Computed values

GaNiRuZr (space group F-43m) by MACE-MPA-0 (machine-learned potential) -> shear modulus (Hill average) 38.07 GPa, Young's modulus (Hill average) 106.4 GPa, elastic constant C11 191.9 GPa, elastic constant C12 163.8 GPa, elastic constant C44 72.25 GPa, Poisson's ratio (Hill average) 0.398
In2NiPd (space group P4/mmm) by PET-OMat-S (machine-learned potential) -> shear modulus (Hill average) 33.46 GPa, Young's modulus (Hill average) 91.07 GPa, elastic constant C11 134.9 GPa, elastic constant C12 92.03 GPa, elastic constant C13 99.22 GPa, elastic constant C33 131.5 GPa
OPb2SnSr (space group P4/mmm) by HSE06 hybrid DFT -> shear modulus (Hill average) 30.37 GPa, Young's modulus (Hill average) 76.90 GPa, elastic constant C11 98.52 GPa, elastic constant C12 26.05 GPa, elastic constant C13 31.63 GPa, elastic constant C33 120.7 GPa
Y2OS2 (space group Cmc21) by rVV10 -> shear modulus (Hill average) 43.02 GPa, Young's modulus (Hill average) 111.7 GPa, Poisson's ratio (Hill average) 0.298, longitudinal speed of sound in a polycrystal 5.890 km/s, transverse speed of sound in a polycrystal 3.161 km/s
zircon-type O4ScV by r2SCAN meta-GGA -> shear modulus (Hill average) 52.00 GPa, Young's modulus (Hill average) 141.1 GPa, elastic constant C11 279.1 GPa, elastic constant C12 83.74 GPa, elastic constant C13 109.7 GPa, elastic constant C33 316.5 GPa
Ba3S4Sr (space group P4/mmm) by PET-OMAD-S (machine-learned potential) -> shear modulus (Hill average) 25.29 GPa, Young's modulus (Hill average) 63.71 GPa, elastic constant C11 76.10 GPa, elastic constant C12 41.46 GPa, elastic constant C13 15.18 GPa, elastic constant C33 102.1 GPa
GaIn3N3Sb (space group R3m) by MACE-MPA-0 (machine-learned potential) -> shear modulus (Hill average) 25.73 GPa, Young's modulus (Hill average) 69.35 GPa, elastic constant C11 106.6 GPa, elastic constant C12 49.76 GPa, elastic constant C13 60.85 GPa, elastic constant C33 135.4 GPa
Sr3CaSb8 (space group Cm) by GGA-PBEsol -> shear modulus (Hill average) 20.49 GPa, Young's modulus (Hill average) 51.79 GPa, highest zone-centre vibration of the computed cell 172.9 cm⁻¹, energy of mixing from SrSb2 and CaSb2 in the P21/m structure 5.387 meV/atom, Poisson's ratio (Hill average) 0.264, longitudinal speed of sound in a polycrystal 3.273 km/s
Mg5HgO6 (space group P4/mmm) by MACE-MPA-0 (machine-learned potential) -> shear modulus (Hill average) 68.01 GPa, Young's modulus (Hill average) 171.3 GPa, elastic constant C11 272.3 GPa, elastic constant C12 66.71 GPa, elastic constant C13 70.03 GPa, elastic constant C33 149.7 GPa
PtAl4Si (space group R-3m) by PET-OMat-S (machine-learned potential) -> shear modulus (Hill average) 38.87 GPa, Young's modulus (Hill average) 102.6 GPa, elastic constant C11 151.8 GPa, elastic constant C12 75.13 GPa, elastic constant C13 62.73 GPa, elastic constant C33 148.9 GPa
CsCl-type CsI (space group Pm-3m) by r2SCAN meta-GGA -> shear modulus (Hill average) 7.47 GPa, Young's modulus (Hill average) 18.62 GPa, elastic constant C11 24.19 GPa, elastic constant C12 6.21 GPa, elastic constant C44 6.60 GPa; vs expt.: shear modulus = 7.3 GPa (CsCl type), Young's modulus = 18 GPa (cubic, polycrystal, 293 K), C11 = 24.5 GPa (CsCl type, single crystal, 298 K), C12 = 7.93 GPa (single crystal, 4.2 K), C44 = 6.2 GPa (single crystal, 298 K, adiabatic)
Cd5Se4Te (space group R3m) by Stillinger-Weber (force field) -> shear modulus (Hill average) 27.57 GPa, Young's modulus (Hill average) 69.90 GPa, elastic constant C11 87.75 GPa, elastic constant C12 31.59 GPa, elastic constant C13 29.51 GPa, elastic constant C33 94.84 GPa